Calculated properties

Formula & Symmetry & Case & Method & Remark & Result & experiment \\
\hline
cubic antiperovskite lithium oxide chloride & - & - & r2SCAN & - & depth of absorption at 30.4 nm by TDDFT 61.7 nm; depth of absorption at 58.4 nm by TDDFT 13.5 nm; reflectance at 30.4 nm by TDDFT 0.24 %; reflectance at 58.4 nm by TDDFT 8.4 %; depth of absorption at 30.4 nm over that at 58.4 nm 4.6 & - \\
Y3AlN & Pm-3m & - & phonons alone in r2SCAN, at 300 K & - & mean free path of electrons at 300 K in r2SCAN 9.1 nm & - \\
BaMg$_2$Sb$_2$ & #164 & temperature: 600, doping: 19 & a relaxation time of 10 fs in r2SCAN with spin-orbit coupling & - & peak power factor with electrons at 600 K for 10 fs 42.5 μW/(cm K²); peak power factor with holes at 600 K for 10 fs 15.7 μW/(cm K²) & - \\
Cs$_2$PdSe$_2$ & #72 & - & r2SCAN+rVV10 & - & volume 34.8 Å³/atom & - \\
Cu$_2$GaZn & #62 & - & PBEsol & - & mean linear thermal expansion at 300 K in the full quasi-harmonic approximation by PBEsol 22.6 10⁻⁶/K; share of the positive part of the expansion at 300 K that modes with a negative Grüneisen parameter cancel, by PBEsol 0.0 % & - \\
KNbSe$_2$ & #194 & - & r2SCAN+rVV10 & - & volume 22.6 Å³/atom & volume 22.34 Å³/atom (diffraction) \\
MgPdSnY & #216 & - & r2SCAN & - & formation energy -0.54 eV/atom & - \\
CoGeHSc & #129 & - & r2SCAN & - & volume 12.1 Å³/atom & - \\
BaFeO2F & P4/mmm & - & r2SCAN & or more & hole mass in the heaviest direction 50 mₑ & - \\
LaBe2N2 & I41/amd & - & r2SCAN & - & magnetic moment 0.00 μB/atom & - \\
HfSbTe & #71 & - & r2SCAN+D4 & - & magnetic moment 0.00 μB/atom & - \\
AuK$_3$S$_3$ & #136 & - & HSE06 & - & calculated band gap 2.33 eV & - \\
KGaH4 & I41/amd & - & r2SCAN+rVV10 & - & density 2.19 g/cm³; energy above competing phases 12 meV/atom; cohesive energy 2.46 eV/atom & - \\
LiNiSb & #194 & wavelength: 633, thickness: 10 & PBEsol & - & least plasma energy over polarisations 4.86 eV; reflectance at 633 nm 56 %; plasmonic quality −ε1/ε2 at 633 nm 0.50; lightness L* 76; redness a* 0.00; yellowness b* 18 & - \\
Ga$_2$SrTl$_2$ & #139 & - & r2SCAN & - & highest zone-centre line's slope with pressure 8.45 cm⁻¹ per GPa; highest zone-centre line's Grüneisen parameter 1.58; highest Raman-active line's slope with pressure 8.45 cm⁻¹ per GPa; least Grüneisen parameter of a zone-centre line above 50 cm⁻¹ 1.15; bulk modulus under hydrostatic pressure 42 GPa; highest vibration at Γ, without the longitudinal shift 222 cm⁻¹ & - \\
Sc2OsPt & Fm-3m & - & r2SCAN & - & formation energy -0.91 eV/atom & - \\